## HfCl4 (P2/c)
PBE+D3(BJ) results
unit-cell parameter a: 6.310 Å
length of lattice vector b: 7.386 Å
length of lattice vector c: 6.176 Å
density: 3.900 g/cm³
average distance from each atom to its closest neighbor: 2.376 Å
∠(a, c) of the conventional cell: 108.6 °
lab value: a = 6.327, b = 7.377, c = 6.2 Å (diffraction, on the paper's own axes), density 3.9 g/cm³

## cubic TiH2, N_H, 1 in every 16 substituted
r²SCAN results
unit-cell parameter a: 4.465 Å
avg. dopant–NN distance (4 neighbors): 1.916 Å
relative change in volume per atom: 3.838 %

## ordered PdNiSi0.5Ge1.5 (Pm, no. 6), +3% biaxial strain in the (001) plane, indexed on the ordered cell
GGA-PBEsol results
unit-cell parameter a: 5.649 Å
length of lattice vector b: 3.590 Å
length of lattice vector c: 5.747 Å

## Hf5Zr2N7 (R-3m, no. 166)
r²SCAN results
unit-cell parameter a: 3.203 Å
length of lattice vector c: 55.10 Å